DFT results

## Al3PAs2 in P3m1
MACE-MPA-0 (machine-learned potential) results
Hill-averaged shear modulus G_H: 37.22 GPa
E_Hill: 97.81 GPa
elastic stiffness coefficient c11: 145.8 GPa
elastic stiffness coefficient c12: 62.92 GPa
elastic stiffness coefficient c13: 53.88 GPa
elastic stiffness coefficient c33: 155.6 GPa

## TaMoC2 in P4/mmm
PET-OMat-S (machine-learned potential) results
Hill-averaged shear modulus G_H: 162.1 GPa
E_Hill: 416.7 GPa
elastic stiffness coefficient c11: 538.0 GPa
elastic stiffness coefficient c12: 264.4 GPa
elastic stiffness coefficient c13: 168.6 GPa
elastic stiffness coefficient c33: 630.4 GPa

## InGa4AlN6 in P3m1
PET-OMAD-S (machine-learned potential) results
Hill-averaged shear modulus G_H: 88.94 GPa
E_Hill: 227.3 GPa
elastic stiffness coefficient c11: 296.7 GPa
elastic stiffness coefficient c12: 116.3 GPa
elastic stiffness coefficient c13: 89.80 GPa
elastic stiffness coefficient c33: 349.3 GPa

## InGaAs2 in P-4m2, on the lattice of InGaSb2
PET-OMat-S (machine-learned potential) results
Hill-averaged shear modulus G_H: 21.60 GPa
E_Hill: 43.89 GPa
elastic stiffness coefficient c11: 45.33 GPa
elastic stiffness coefficient c12: -3.12 GPa
elastic stiffness coefficient c13: 2.76 GPa
elastic stiffness coefficient c33: 40.54 GPa

## Pb3S2Se in P-3m1
PBE results
Hill-averaged shear modulus G_H: 30.31 GPa
E_Hill: 75.91 GPa
elastic stiffness coefficient c11: 89.20 GPa
elastic stiffness coefficient c12: 26.57 GPa
elastic stiffness coefficient c13: 37.51 GPa
elastic stiffness coefficient c33: 77.66 GPa

## NbN in I41md
PBEsol results
Hill-averaged shear modulus G_H: 250.0 GPa
E_Hill: 602.1 GPa
elastic stiffness coefficient c11: 733.2 GPa
elastic stiffness coefficient c12: 158.4 GPa
elastic stiffness coefficient c13: 154.7 GPa
lab value: NbN (hexagonal epsilon, P63/mmc): shear modulus = 201 GPa (ceramic, 300 K, ultrasonic measurements), Young's modulus = 510 GPa (ceramic, 300 K, ultrasonic measurements)

## Ba2Ag2PAs in P-6m2
PBE+D3 results
Hill-averaged shear modulus G_H: 30.94 GPa
E_Hill: 76.07 GPa
elastic stiffness coefficient c11: 104.0 GPa
elastic stiffness coefficient c12: 31.56 GPa
elastic stiffness coefficient c13: 23.83 GPa
elastic stiffness coefficient c33: 66.83 GPa

## Hf3VCN3 in Amm2
MACE-MPA-0 (machine-learned potential) results
Hill-averaged shear modulus G_H: 142.4 GPa
E_Hill: 359.3 GPa
ν_VRH: 0.262
polycrystalline P-wave velocity: 6.096 km s⁻¹
transverse acoustic velocity v_T in polycrystalline form: 3.463 km s⁻¹
elastic-constant Debye temperature T_D: 512.4 K

## Cd6ZnSeTe6 in Cm
Stillinger-Weber (force field) results
Hill-averaged shear modulus G_H: 21.22 GPa
E_Hill: 55.10 GPa
ν_VRH: 0.298
polycrystalline P-wave velocity: 3.555 km s⁻¹
transverse acoustic velocity v_T in polycrystalline form: 1.907 km s⁻¹
elastic-constant Debye temperature T_D: 199.3 K

## InAlO3 in Pm-3m
MACE-MPA-0 (machine-learned potential) results
Hill-averaged shear modulus G_H: 76.19 GPa
E_Hill: 194.7 GPa
elastic stiffness coefficient c11: 238.7 GPa
elastic stiffness coefficient c12: 99.77 GPa
elastic stiffness coefficient c44: 81.04 GPa
ν_VRH: 0.278

## Zn3Al2SnO8 in Cm
MACE-MPA-0 (machine-learned potential) results
Hill-averaged shear modulus G_H: 59.29 GPa
E_Hill: 158.8 GPa
ν_VRH: 0.339
polycrystalline P-wave velocity: 6.779 km s⁻¹
transverse acoustic velocity v_T in polycrystalline form: 3.347 km s⁻¹
elastic-constant Debye temperature T_D: 501.0 K

## LiTaO3 in P4/mbm
SevenNet-l3i5 (machine-learned potential) results
Hill-averaged shear modulus G_H: 96.97 GPa
E_Hill: 238.7 GPa
energy per atom referenced to the R3c structure: 86.20 meV per atom
lab value: LiTaO3 (R3c): Young's modulus = 200 GPa (approximate value); LiTaO3 (trigonal, R3c): shear modulus = 92.02 GPa (298 K, Hill average of single-crystal elastic constants)

## ordered NaLiS0.5Se0.5 in R3m
PBE results
Hill-averaged shear modulus G_H: 11.51 GPa
E_Hill: 30.71 GPa
elastic stiffness coefficient c11: 44.48 GPa
elastic stiffness coefficient c12: 22.93 GPa
elastic stiffness coefficient c13: 24.52 GPa

## K2LiFeH6 in P4/mmm
PET-OMat-S (machine-learned potential) results
Hill-averaged shear modulus G_H: 27.84 GPa
E_Hill: 63.36 GPa
elastic stiffness coefficient c11: 68.73 GPa
elastic stiffness coefficient c12: 8.92 GPa
elastic stiffness coefficient c13: 14.84 GPa
elastic stiffness coefficient c33: 49.39 GPa

## K2AuCuO4 in Amm2
SevenNet-0 (machine-learned potential) results
Hill-averaged shear modulus G_H: 15.84 GPa
E_Hill: 41.84 GPa
ν_VRH: 0.321
polycrystalline P-wave velocity: 3.728 km s⁻¹
transverse acoustic velocity v_T in polycrystalline form: 1.915 km s⁻¹
elastic-constant Debye temperature T_D: 237.8 K

## Zn2GeP2I2 in C2
PET-OMat-S+D3(BJ) (machine-learned potential) results
Hill-averaged shear modulus G_H: 17.63 GPa
E_Hill: 44.47 GPa
ν_VRH: 0.261
polycrystalline P-wave velocity: 3.399 km s⁻¹
transverse acoustic velocity v_T in polycrystalline form: 1.934 km s⁻¹
elastic-constant Debye temperature T_D: 215.7 K

## NiPt3Si4 in Pm
SevenNet-0 (machine-learned potential) results
Hill-averaged shear modulus G_H: 34.65 GPa
E_Hill: 97.08 GPa

## ScInAl4N6 in Cm
PET-MAD-S 1.6 (machine-learned potential) results
Hill-averaged shear modulus G_H: 96.04 GPa
E_Hill: 244.7 GPa

## SiGe in P63mc, started as P63mc
GFN1-xTB (tight binding) results
Hill-averaged shear modulus G_H: 36.65 GPa
E_Hill: 94.88 GPa
elastic stiffness coefficient c11: 132.4 GPa
elastic stiffness coefficient c12: 56.53 GPa
elastic stiffness coefficient c13: 41.16 GPa
elastic stiffness coefficient c33: 149.2 GPa

## CaSnTi2O6 in P4/mmm
MACE-MPA-0 (machine-learned potential) results
Hill-averaged shear modulus G_H: 92.79 GPa
E_Hill: 238.3 GPa
elastic stiffness coefficient c11: 318.7 GPa
elastic stiffness coefficient c12: 113.7 GPa
elastic stiffness coefficient c13: 114.8 GPa
elastic stiffness coefficient c33: 333.3 GPa

## FeCoPtNi in Pmmm
MACE-MPA-0 (machine-learned potential) results
Hill-averaged shear modulus G_H: 102.0 GPa
E_Hill: 262.6 GPa
ν_VRH: 0.288
polycrystalline P-wave velocity: 5.309 km s⁻¹
transverse acoustic velocity v_T in polycrystalline form: 2.898 km s⁻¹
elastic-constant Debye temperature T_D: 413.5 K

## TiSi in Fm-3m
PET-MAD-S 1.6 (machine-learned potential) results
Hill-averaged shear modulus G_H: 39.61 GPa
E_Hill: 107.1 GPa
energy per atom referenced to the Pnma structure: 324.8 meV per atom
ν_VRH: 0.352
lab value: TiSi (Pnma): Young's modulus = 214.84 GPa

## L12 Pt3In in Pm-3m
PBE results
Hill-averaged shear modulus G_H: 64.65 GPa
E_Hill: 174.9 GPa
elastic stiffness coefficient c11: 257.7 GPa
elastic stiffness coefficient c12: 167.3 GPa
elastic stiffness coefficient c44: 82.16 GPa
direction-averaged Drude plasma frequency: 4.767 eV

## ordered Si0.5Sn0.5 in Fm-3m
PET-MAD-S 1.6 (machine-learned potential) results
Hill-averaged shear modulus G_H: 22.70 GPa
E_Hill: 60.41 GPa
energy per atom referenced to the P3m1 structure: 330.5 meV per atom
ν_VRH: 0.331
polycrystalline P-wave velocity: 4.081 km s⁻¹
transverse acoustic velocity v_T in polycrystalline form: 2.052 km s⁻¹